Crystal; Symmetry; System; Functional; Remark; Result; observed
BiOBr; -; Pb_Bi defect in a sheet, 1 in 8; PBEsol; doubtful; electron affinity 6.76 eV; -
MoS3; P4/ncc; -; r²SCAN+D3(BJ); -; atomic volume 23.5 Å^3/atom; -
CdZnAl₄O₈; F4̄3m; -; WC; -; "calculated width of the largest electronic gap close to EF 3.007 eV; calculated highest occupied to lowest unoccupied eigenvalue gap 3.007 eV"; -
TiOBr; Pmmn; free-standing 2D crystal, 1 layer; LDA; -; cleavage energy Ecl 0.17 J/m2; -
WSSe; R3m; free-standing 2D crystal, 1 layer; HSEsol; doubtful; VBM depth below vacuum 5.48 eV; -
Ta₃Nb₂VN₆; P3; -; r2SCAN; -; average DOS within approximately ±0.4 eV of the Fermi level 0.140 states/eV per atom; -
Cd₂HfZrO₆; R3; neutral v_Cd defect (site 1 of 2), 30-atom cell, from the pure elements; PBE; -; formation energy E_f 4.37 eV; -
InP; -; thin (110)-oriented layer, about 8 Å thick, with Sb for the outermost P; RPBE+D3; -; VBM depth below vacuum 4.14 eV; -
HfS₂; C2/m; -; GW (G0W0@PBE); -; calculated energy gap 1.65 eV; HfS2 (P-3m1): band gap 1.96 eV (n-type)
Zr₂Sn₂S₄Te₃Se; -; free-standing 2D crystal; PBEsol; -; "mean NN distance 2.639 Å; thickness between the outermost atoms 3.329 Å; unit-cell edge length a 7.459 Å; b 13.51 Å; mean bond length at the Se site for 3-fold coordination 2.731 Å; mean bond length at the Te site for 3-fold coordination 2.946 Å"; -
AuZnGa; -; thin (101̄0)-oriented layer, about 12 Å thick (on the ordered crystal's own axes), with Ag for the outermost Au; PBEsol; -; average DOS within approximately ±0.2 eV of the Fermi level 0.342 states/eV per atom; -
Ag₄Br₃Cl; Pm3̄m; -; GFN1-xTB (tight binding); -; energy relative to the composition-weighted average of AgCl and AgBr in their Fm3̄m forms -4.795 meV per atom; -
ZrMoSe₄; P6̄m2; neutral Zr_Mo defect, 24-atom cell, from the pure elements; rVV10; -; formation energy E_f -1.49 eV; -
ZrS₂; -; As_S defect in a sheet, under +1% of biaxial strain in its plane, 4.17% As; PBE; -; workfunction 6.25 eV; -
Mg₃CdO₄; P4̄3m; -; SevenNet-l3i5+D3(BJ) (machine-learned potential); -; formation energy per atom -2.25 eV per atom; -
LuAuGe; P6₃mc; -; PET-OMat-S (machine-learned potential); -; formation energy per atom -0.78 eV per atom; -
RuRh₂CoAl₄; P4mm; -; PET-OMat-S (machine-learned potential); without LO-TO splitting; highest-frequency Γ mode without LO–TO splitting 391 1/cm; -
Zr₂Ni; I4/mcm; Cu_Ni defect, under +1.2% of biaxial strain in the (001) plane, 25% Cu; LDA; -; "unit-cell edge length a 6.444 Å; cell length c 5.028 Å; mean distance between the dopant and its 10 nearest neighbours 2.699 Å; relative change in mean atomic volume 0.059 %"; -
tausonite (SrTiO₃); -; -; PBE; -; atomic volume 12.2 Å^3/atom; volume 11.91 Å³/atom (diffraction)
6H-ZnS (101̄0) surface; -; 7.8 Å film; LDA; -; electron affinity 4.28 eV; ZnS (cubic, F-43m): electron affinity 3.9 eV (298 K)
SiSSe; P3m1; -; PBE+D3(BJ); -; "calculated width of the largest electronic gap close to EF 0.599 eV; calculated highest occupied to lowest unoccupied eigenvalue gap 0.599 eV"; -
HfPtGe₂ (1 0 0) surface; Pmn2₁; 5.7 Å film; BLYP; doubtful; average DOS within approximately ±0.2 eV of the Fermi level 0.318 states/eV per atom; -
HfTiS₄ (0 1 0) surface; Pc; 18.6 Å film; revPBE; -; VBM depth below vacuum 5.83 eV; -
In2Te3; R-3m; -; PBE+D3(BJ); -; atomic volume 29.7 Å^3/atom; In2Te3 (F-43m): volume 35.18 Å³/atom (diffraction)